Formula & Space group & Case & Functional & Remark & Result & measured \\
\hline
Mn₂BiVO₆ & Cmcm & - & PBE+U & - & net spin moment 0.0 μB per atom & - \\
CoPt₂RuSi₄ & Pm & P = 6 GPa & LDA & - & density of electronic states g(E) within roughly 0.2 eV on either side of the Fermi level 0.293 states/eV per atom; maximum spin magnetic moment on a single atom 0.001 μ_B & - \\
WCo₃PtNi₃ & P-4m2 & +1% axial strain in the [110] direction & r2SCAN & - & net spin moment 0.6 μB per atom & - \\
manganese tetraphosphide (MnP₄) & I4/mmm & initial space group: Immm & PET-OMat-S (machine-learned potential) & not the ground state & structural energy difference relative to the I4/mmm form 0.00 meV per atom & - \\
WMo & Cmmm & biaxially strained by +0.75% in the (010) plane & PET-OMAD-S (machine-learned potential) & - & frequency of the lowest Γ-point optical mode (negative values denote imaginary frequencies) 145.2 cm-1 & - \\
ZrWC & P3m1 & -2.25% biaxial strain in the (11-20) plane & CHGNet 0.3.0 (machine-learned potential) & - & mean atomic volume 14 Å³ per atom & - \\
Ni2SSe & R-3m & - & PBE & - & mean atomic volume 14 Å³ per atom & - \\
CoFe & Pm-3m & under uniaxial strain of +3% in the [111] direction, other dimensions fixed & PBEsol & - & density of electronic states g(E) within roughly 0.2 eV on either side of the Fermi level 0.743 states/eV per atom; spin polarization P close to the Fermi level -62.44 %; maximum spin magnetic moment on a single atom 2.731 μ_B; strain-induced change in total energy 10.88 meV per atom; axial stress under uniaxial loading (tensile positive) 10.66 GPa & unstrained CoFe (ordered CsCl type, Pm-3m): ordered moment 3.05 μB (for Fe, approximate) \\
ZrCo₂ & Fd-3m & - & PET-OMat-S (machine-learned potential) & - & mean atomic volume 14 Å³ per atom & volume 13.89 Å³/atom (diffraction) \\
HfZrSe2Te2 & - & sheet, +1.2% biaxial strain in its plane & revPBE & - & calculated energy band gap 0.0 eV & - \\
Co₂IrSi₆ & P-3m1 & - & PET-OMat-S (machine-learned potential) & - & E_f -0.4 eV atom⁻¹ & - \\
ScYO3 & R3c & -0.75% uniaxial strain along [0001] & r2SCAN & - & strain-induced change in total energy 0.427 meV per atom; axial stress under uniaxial loading (tensile positive) -1.140 GPa & - \\